Computed values

Crystal	Symmetry	Case	Theory	Remark	Result	observed
tetragonal GdNiSi (100)	P4/nmm	8.0-Å-thick slab	GGA-PBEsol	-	mean distance to the nearest neighbour 2.445 Å; distance between the film's outermost nuclei 6.106 Å; shortest distance between two atoms 2.269 Å	-
rhombohedral Li16TaNbP8O	R3	neutral Cu interstitial, supercell size: 27 atoms, reference: pure elements	PET-OMat-S+D3(BJ) (machine-learned potential)	-	formation energy 0.1 eV	-
triclinic InGaAl2Sb4	P1	substitutional Mg on the In site, 1-in-4 replacement	GGA-PBEsol	-	lattice constant a 4.378 Å; lattice constant b 7.632 Å; lattice constant c 7.672 Å; mean distance from the doped site to its 4 nearest neighbours 2.763 Å; change in volume per atom -0.359 %	-
CaRuO3	Pnma	(100) surface, 8.3 Å film	GGA-PBEsol	-	surface energy 1.4 J/m²	-
trigonal Sr3Zr2RuO9	P-3m1	-	r²SCAN	-	magnetic moment 0.1 μB per atom	-
zircon-type HfSiO4	-	substitutional As on the O site, 1-in-24 replacement	r²SCAN	doubtful: it includes the strain energy of another functional's geometry	substitution energy 10.0 eV	-
rock-salt InN	Fm-3m	(001) surface, 7.0 Å film	DFT-LDA	doubtful: it includes the strain energy of another functional's geometry	surface energy 1.1 J/m²	-
RbC8	P6/mmm	(10-10) surface, 4.3 Å film	DFT-LDA	-	density of states within about 0.2 eV of the Fermi level 0.203 states/eV per atom	-
monoclinic YScAl4N6	Pm	-	GGA-PBEsol	-	formation energy -1.4 eV per atom	-
cubic Cs2ReCl6	Fm-3m	substitutional Se on the Cl site, 1-in-24 replacement	GGA-PBEsol	-	net spin moment of the cell 11 μB; largest spin moment on one atom 2.283 μB	-
trigonal MgZn3S4	P3m1	neutral Cu interstitial, supercell size: 32 atoms, reference: pure elements	PET-OMat-S+D3(BJ) (machine-learned potential)	-	formation energy 1.9 eV	-
CoNiSi4	Pmmn	(100) surface, 5.7 Å film	GGA-PBE	doubtful	density of states within about 0.2 eV of the Fermi level 0.504 states/eV per atom	-
rock-salt TiN (110)	-	9.0-Å-thick slab	GGA-PBE	-	work function 3.1 eV	TiN (Fm-3m): work function 3.74 eV
ZrSnSe4	C2/m	sheet, 1 layer	PBE+D3(BJ)	-	work function 5.8 eV	-
Ge2SnSiO8	Immm	neutral Ge vacancy, 36-atom cell	RPBE	doubtful: the moment doesn't fit the electron count, so bands are partly filled on this k-mesh	net spin moment of the cell 1.592 μB; largest spin moment on one atom 0.350 μB	-
brucite MgH2O2	-	-	PBEsol+D3	-	electron effective mass 0.41 electron masses	-
triclinic Sb8Se5STe6	P1	-	PBE+D3(BJ)	-	volume 29 Å³ per atom	-
monoclinic Ge9SnSi2	Cm	-	r²SCAN	-	formation energy 0.1 eV per atom	-
Fe2Co3PtNi2	Pmmm	Mn substituting for Fe (next to 4 Co, 4 Ni and 4 Pt), 25% Mn	GGA-PBEsol	-	density of states within about 0.4 eV of the Fermi level 0.995 states/eV per atom; spin polarisation near the Fermi level -27.98 %; net spin moment of the cell 23.78 μB; largest spin moment on one atom 3.034 μB	-
rhombohedral Ni6Al5In4	R3	-	GGA-PBEsol	doubtful: it includes the strain energy of another functional's geometry	formation energy -0.4 eV per atom	-
Zn3P2S8	P-4n2	-	GGA-PBEsol	-	calculated widest gap near the Fermi level 2.247 eV; calculated gap between filled and empty levels 2.247 eV	band gap 3.12 eV (optical)
tetragonal WMo3	P4/mmm	-	PET-OMat-S (machine-learned potential)	-	formation energy 0.0 eV per atom	-
rhombohedral GeSi5C2	R3m	-	PBE+D3(BJ)	-	density of states within about 0.2 eV of the Fermi level 0.229 states/eV per atom	-
tetragonal AgBiCrMoO8	I-4	-	r²SCAN	doubtful: it includes the strain energy of another functional's geometry	formation energy -1.7 eV per atom	-